DFT results

HfWO4 (Cmmm), Ta substituting for W, 1 in 4
functional: GGA-PBEsol
density of states within about 0.4 eV of the Fermi energy: 0.515 states/eV per atom

wurtzite GaP (P63mc)
functional: HSE06@PBE
computed direct band gap: 2.162 eV
experimental value: GaP (wurtzite, P63mc): band gap = 2.13 eV (nanostructure, 4 K)

δ-TiH2 (Fm-3m), (111) surface, 23.0 Å film
functional: optB88-vdW
density of states within about 0.2 eV of the Fermi energy: 0.665 states/eV per atom

RuIrSi4 (R-3m)
functional: GGA-PBEsol
average volume per atom: 15.0 Å3/atom

HfZr3N4 (Imm2)
functional: GGA-PBEsol
density of states within about 0.2 eV of the Fermi energy: 0.257 states/eV per atom

Ti4MoW3C4N4 (P3m1)
functional: GGA-PBE
average volume per atom: 10.3 Å3/atom

HfThSi2O8 (I-4m2)
functional: GGA-PBEsol
mean electronic dielectric constant ε_∞: 3.887
static refractive index n(0) averaged over directions: 1.972
birefringence n_∥ − n_⊥ relative to the optic axis: 0.060

tin diselenide (I-42d)
functional: GGA-PBE
a-axis length: 6.299 angstrom
c-axis length: 10.46 angstrom
ρ_calc: 4.426 g/cm³
nearest-neighbor distance averaged over all atoms: 2.576 angstrom
shortest interatomic contact: 2.576 angstrom
experimental value: SnSe2 (trigonal, P-3m1): density = 6.01 g/cm³

Al2AsSb (P1), sulfur-for-arsenic substitution (site 3 of 3), 1 out of 6
functional: PET-OMat-S (machine-learned potential)
substitution energy E_sub: 0.05 eV

molybdenum digermanide(100) surface (Pnma), t_film = 9.5 Å
functional: r²SCAN
remark: doubtful: it includes the strain energy of another functional's geometry
γ_surf: 1.92 J/m²

Mo2S2SeTe (P3m1), bismuth-for-tellurium substitution, 1 out of 4
functional: r2SCAN+D3(BJ)
substitution energy E_sub: 1.28 eV

Sn2Pt2S3Se5 (Pm)
functional: HSE06@PBE
computed band-gap energy: 0.86 eV

NiIr (P4/mmm)
functional: GGA-PBE
density of states within about 0.4 eV of the Fermi energy: 1.421 states/eV per atom
G_H: 130.2 GPa
Young's modulus (Voigt–Reuss–Hill average): 337.2 GPa
Poisson's ratio (Voigt–Reuss–Hill average): 0.295
aggregate compressional wave velocity V_P: 5.232 km s⁻¹
polycrystalline shear wave velocity: 2.824 km s⁻¹

insoluble anhydrite (calcium sulfate), (100) surface plane, t_film = 10.5 Å
functional: PET-OMAD-S (machine-learned potential)
γ_surf: 0.28 J/m²

BiSbSeTe2 (C2/m), ultrathin sheet, N = 2 layers
functional: LDA
CBM depth below vacuum: 4.81 eV

tetragonal chromium monoboride(110) surface, t_film = 4.1 Å
functional: LDA
electron work function: 5.36 eV
experimental value: CrB (Cmcm): work function = 3.02 eV (extrapolated to 0 K from linear high-temperature dependence)

Zr2CN (P-3m1), boron-for-carbon substitution (site 2 of 2), 1 out of 9
functional: LAK
remark: doubtful: it includes the strain energy of another functional's geometry
substitution energy E_sub: 1.20 eV

In2AsSb(11-20) surface (P3m1), t_film = 4.4 Å
functional: PET-OMAD-S (machine-learned potential)
γ_surf: 0.38 J/m²

Li3Ag (Fm-3m)
functional: PET-OMAD-S (machine-learned potential)
bulk modulus: 26 GPa

NbWS3Se (P3m1), neutral niobium-on-selenium antisite, 24-atom supercell at +2% equibiaxial strain parallel to (0001), pure elements as reservoirs
functional: SevenNet-0 (machine-learned potential)
remark: doubtful: it includes the strain energy of another functional's geometry
ΔE_f: 1.78 eV

Al2In2PAs3 (Pmm2)
functional: LDA
remark: doubtful: it includes the strain energy of another functional's geometry
ΔH_mix relative to In4PAs3 (Pmm2) and Al4PAs3 (Pmm2): 8.767 meV/atom

NaAlSi (P4/nmm)
functional: r²SCAN
density of states within about 0.2 eV of the Fermi energy: 0.086 states/eV per atom

In2Ga4SeS5, sheet
functional: GGA-PBE
E_vac − E_VBM: 6.07 eV

SiGe (Cm), boron-for-silicon substitution (site 3 of 5), 1 out of 15
functional: GFN1-xTB (tight binding)
remark: doubtful: the k-points may have missed a band edge, or a crossing of bands
computed largest E_g near the Fermi energy: 0.297 eV
computed energy gap between occupied and unoccupied states: 0.000 eV
experimental value: Si0.5Ge0.5 (alloy, amorphous): optical gap = 1.45 eV (film, hydrogenated a-Si,Ge:H, about 50 at.% Ge, glow discharge, Tauc plot)